Calculated properties

| Crystal | Symmetry | System | Theory | Atomic volume [A^3/atom] | experiment |
|---|---|---|---|---|---|
| Tl6TeO12 | R-3 | - | r²SCAN | 13.6 | volume 13.32 Å³/atom (diffraction) |
| BaCa3Cu | Cmcm | - | r²SCAN | 39.7 | - |
| AcLuS3 | Pnma | - | r²SCAN | 25.5 | - |
| CrFeMgO4 | Cmc21 | - | r²SCAN | 10.3 | - |
| Li3CrO4(OH) | R3m | - | r2SCAN+rVV10 | 12.7 | - |
| CuScC | F-43m | - | r²SCAN | 12.3 | - |
| MnSnF4 | I41md | - | r²SCAN | 15.8 | - |
| PtTl2I6 | P4/mnc | - | r2SCAN+rVV10 | 35.9 | - |
| FeLi3N2 | Ibam | - | HSE06 | 9.3 | - |
| VMgSrN3 | P21 | - | PBEsol | 14.2 | - |
| Li2BeC2O6 | P1 | - | r²SCAN | 9.3 | - |
| CoCl2 | P21/c | - | PBE | 18.6 | CoCl2 (R-3m): volume 21.09 Å³/atom (diffraction) |
| ScOs2 | Fd-3m | - | r²SCAN | 16.6 | - |
| Zn3Cu2La | P6/mmm | - | r²SCAN | 16.8 | - |
| Li8Sb2O9 | P-1 | no spin | r²SCAN | 9.6 | - |
| IrLaGe3 | I4mm | - | r²SCAN | 20.0 | - |
| AgCsI2 | I4/mcm | - | r2SCAN+rVV10 | 38.5 | - |
| AcOCl | P4/nmm | - | r²SCAN | 21.6 | volume 21.31 Å³/atom (diffraction) |
| Sn4P3 | R-3m | - | r²SCAN | 23.3 | - |
| Ir2Ba2Rb2O9 | P-3m1 | - | r²SCAN | 15.7 | - |
| Mo3BaTe3 | P63/m | - | r²SCAN | 26.5 | - |
| CsNiCl3-type CdCsBr3 | - | - | PBE | 37.4 | CdCsBr3 (P63mc): volume 34.87 Å³/atom (293 K, diffraction) |
| NaCdBi | Pnma | - | r²SCAN | 28.8 | - |
| Pt2RuPa3P3 | P-6m2 | - | PBEsol | 18.1 | - |